How well do first-principles methods describe C15b ZrCu5?

Lattice constant a: calculated: r²SCAN 6.825 Å; GGA-PBEsol 6.796 Å | experiment: 6.87 Å